At the LDA level, the (010) facet of orthorhombic Cs₃OCl in Pnma (6.7 Å slab) shows a computed direct gap Eg,dir of 1.350 eV.
At the HSE06 level, the (001) facet of tetragonal TiGeO₄ in I4₁/a (7.7 Å slab) shows a computed direct gap Eg,dir of 4.525 eV.
At the PBE level, the (001) facet of monoclinic SrLaI₄ in C2/c (6.2 Å slab) shows a computed direct gap Eg,dir of 0.370 eV.
Experiment gives bulk HfSe2 (1T, P-3m1) a smallest direct gap of 2.02 eV (reflectivity). According to PBEsol, the (001) surface of HfSe2 in P21/c (6.5 Å film) has a computed direct gap Eg,dir of 1.169 eV.